Calculated properties

When monoclinic Sn$_{3}$SiO$_{5}$ (Cc, No. 9) (without spin polarization) is calculated with r²SCAN, the volume is 16.4 Å³ per atom.
When anti-K2NiF4-type Ca$_{4}$Sb$_{2}$O is calculated with r²SCAN+rVV10, the volume is 25.2 Å³ per atom. When it is measured, the volume is 25.53 Å³/atom (diffraction).
When Lu2IrGa8 (P4/mmm) is calculated with r²SCAN, the volume is 17.8 Å³ per atom.
When La36W5SbO72 (P-1) is calculated with r²SCAN, the volume is 16.1 Å³ per atom.
We ran GGA-PBEsol on V3CAs (Cmcm) and found that its volume is 11.7 Å³ per atom. Experimentally, V3CAs (Cmcm) has a volume of 12.21 Å³/atom (diffraction).
We ran r²SCAN on trigonal InBiTeO$_{6}$ (P321, No. 150) and found that its volume is 13.6 Å³ per atom.
We ran r²SCAN on tetragonal In$_{4}$ZnHo$_{5}$ (P4/mmm, No. 123) and found that its volume is 25.0 Å³ per atom.
We ran r²SCAN on orthorhombic Hf$_{3}$GeN (Cmcm, No. 63) and found that its volume is 16.1 Å³ per atom.
We ran r²SCAN on Mg2Sn3O8 (P63mc) and found that its volume is 12.1 Å³ per atom.
When rhombohedral TiNiF$_{6}$ (R$\bar{3}$, No. 148) is calculated with r²SCAN+rVV10, the volume is 11.9 Å³ per atom.
When trigonal VTaGeC (P$\bar{3}$m1, No. 164) is calculated with r²SCAN, the volume is 13.0 Å³ per atom.
We ran r²SCAN on rhombohedral SnSbTe$_{2}$ (R$\bar{3}$m, No. 166) (without spin polarization) and found that its volume is 33.0 Å³ per atom.